Crystal	Symmetry	System	Theory	Remark	Result	experiment
La10CuAu	I4/mmm	-	r2SCAN meta-GGA	-	formation enthalpy -0.15 eV/atom	-
CaLaPd2As2	P-3m1	+3.6% [11-20] uniaxial strain	DFT (PBEsol)	-	D(E) averaged from about 0.2 eV below to about 0.2 eV above EF 0.377 states/eV per atom; tension-positive uniaxial stress 3.897 GPa	-
Ca2SSe	R-3m	-0.75% uniaxial strain along [0001]	HSE06 hybrid DFT	-	computed band gap 3.13 eV	-
Sb3GaSe2S2Te2	Cm	-	HLE17	-	reciprocal of the direction-averaged inverse hole effective mass 0.558 m₀	-
cadmium oxide	Fm-3m	(001)-plane biaxial strain: -1.2%	DFT (PBEsol)	without LO-TO splitting	maximum zone-center phonon frequency (no LO-TO splitting) 291 cm-1	unstrained CdO (rocksalt, Fm-3m): highest zone-centre phonon 262 cm⁻¹ (infrared measurements)
Y6MoO12	R-3	+1.5% [11-20]/[1-100] shear strain	DD-RSH-CAM+SOC	-	computed min. direct gap 4.839 eV	-
RbKNa4H6	C2/m	-	r2SCAN+D4	-	mean electronic dielectric constant ε∞ 2.748; long-wavelength refractive index n∞ averaged over polarisation directions 1.658	-
MgCd3Te4	P3m1	-	GLLB-SC	-	computed band gap 1.81 eV	-
VAlC2	P3m1	-	TM	-	computed band gap 0.00 eV	-
Sn2PtS2Se4	P3m1	-	GAM	doubtful: it includes the strain energy of another functional's geometry	formation enthalpy -0.13 eV/atom	-
Cu2HgSnS4	I-42m	+1.5% biaxial strain in the (001) plane	r2SCAN+SOC	-	mean atomic volume 21.5 Å^3/atom	-
GaPV2O8	C2/m	-	WC	doubtful: it includes the strain energy of another functional's geometry	formation enthalpy -2.08 eV/atom	-
K2NiF4-type Ba2ZrO4	-	(001)-plane biaxial strain: -3%	r2SCAN meta-GGA	without LO-TO splitting	maximum zone-center phonon frequency (no LO-TO splitting) 614 cm-1	-
Mg3Zn3S4Se2	P3m1	-	r2SCAN meta-GGA	-	reciprocal of the direction-averaged inverse hole effective mass 0.467 m₀	-
Au2Ga2SeS3	Cm	-	DFT (PBEsol)	-	longitudinal acoustic velocity (polycrystalline average) 2.743 km/s; polycrystalline transverse sound velocity 1.301 km/s; Debye temperature (elastic) 151.6 K	-
GaAl2N3	Imm2	-	r2SCAN meta-GGA	-	computed band gap 3.83 eV	GaAl2N3 (alloy, P63mc): band gap 4.87 eV (film, optical transmittance and reflectance)
SrCaSc2P2O2	Pm	-	DFT-LDA	-	reciprocal of the direction-averaged inverse hole effective mass 0.512 m₀	-
Hf3ZrIn2C2	P3m1	-	MACE-MPA-0 (machine-learned potential)	-	formation enthalpy -0.75 eV/atom	-
MgZrIrIn	F-43m	-	vdW-DF	-	computed band gap 0.59 eV	-
zircon scandium vanadate	-	-	PET-MAD-S 1.6 (machine-learned potential)	-	lattice thermal conductivity at 300 K, averaged over x, y and z 4.176 W/(m·K); in-plane (⊥ c) lattice thermal conductivity at 300 K 4.044 W/(m·K); lattice thermal conductivity κL along c at 300 K 4.441 W/(m·K); average lattice thermal conductivity of the isotopically pure crystal at 300 K 4.181 W/(m·K)	-
PdPbF6	R-3	(0001)-plane biaxial strain: -2%	HSE12s+SOC	doubtful: it relaxed to a cell whose proportions differ from the given one's by over 8%	computed min. direct gap 3.658 eV; E_strain 0.348 meV/atom; mean in-plane stress (negative in compression) -0.133 GPa	-
silver metaphosphate	C2/m	at the lattice parameters of AgAsO3	DFT-LDA	-	computed min. direct gap 0.600 eV	-
K3ZnF6	P-1	(001)-plane biaxial strain: +1.5%	r2SCAN meta-GGA	-	lowest Γ-point phonon frequency excluding acoustic modes (imaginary reported as negative) 59.02 cm-1	-
Ca2Ir3As	R-3m	-	r2SCAN meta-GGA	-	formation enthalpy -0.60 eV/atom	-